HSE06 predicts that orthorhombic ordered In0.75Ga0.25As in Pmm2 has a theoretical smallest valence-to-conduction band gap at the same k-point of 0.502 eV. In the lab, In0.75Ga0.25As (alloy, F-43m) shows a band gap of 0.57 eV (13 K, photoluminescence).

r²SCAN+D4 gives trigonal Cu3Te2 in P-3m1 a heat of formation of 0.0 eV per atom.